Calculated properties

Compound, Space group, System, measured, Functional, Remark, Result
PdSi, P4/nmm, -, PdSi (Pnma): volume = 14.65 Å³/atom (diffraction), MACE-MPA-0 (machine-learned potential), -, V/N 14.1 Å^3/atom
HgGeO3, R32, -, -, PET-MAD-S 1.6 (machine-learned potential), -, V/N 11.7 Å^3/atom
tetragonal Cd₃Al, "I4/mmm, no. 139", 8 GPa, -, RPBE, -, electronic DOS in a window of about ±0.2 eV centered on the Fermi energy 0.323 states/eV per atom; Fermi-surface average of vF 14.12 10⁵ m/s
tetragonal ordered Mg₀.₅Zn₀.₅O, "I4₁/amd, no. 141", under uniaxial strain of +0.5% in the [100] direction, -, GGA-PBEsol, -, c 8.499 angstrom; ρ 5.281 g/cm3; average nearest-neighbour interatomic distance 2.098 angstrom; shortest Zn–X distance (X in the first shell) 2.115 angstrom; maximum distance from Zn to its first-shell neighbors 2.157 angstrom; avg. transverse strain εT -0.154 %
La2YLuO6, P3m1, "+1.5% uniaxial strain along [11-20], other dimensions held", -, GGA-PBE, doubtful, electron effective mass m* 1.69 m_0
monoclinic MnZnBr₄, "P2/m, no. 10", -, -, rev-vdW-DF2, -, total magnetic moment per atom 0.83 μB per atom
monoclinic Si₃CO₈, "C2/m, no. 12", 8 GPa, -, optB86b-vdW, -, theoretical band gap 3.15 eV
monoclinic ordered Si₀.₅Ge₀.₅, "Cm, no. 8", -, -, DFT-LDA, -, V/N 20.6 Å^3/atom
trigonal CoNi₂Si₆, "P3̄m1, no. 164", +1% biaxial strain parallel to (0001), -, GGA-PBE, -, strain along the (0001) plane normal -0.464 %
cubic CoFe, "Pm3̄m, no. 221", -, bulk modulus = 188 GPa (300 K), AM05, -, incompressibility 228 GPa
monoclinic TaNi₃GeSi₃, "Pm, no. 6", "(001) biaxial strain, ε∥ = +1.5%, ε⊥ = 0", -, GGA-PBEsol, -, average nearest-neighbour interatomic distance 2.375 angstrom; shortest Ge–X distance (X in the first shell) 2.464 angstrom; maximum distance from Ge to its first-shell neighbors 2.945 angstrom
TiIrCo2, P4/mmm, -1% biaxial strain in the (110) plane, -, MACE-MPA-0 (machine-learned potential), -, strain energy per atom 3.005 meV/atom; mean in-plane stress σ∥ (positive = tensile) -3.827 GPa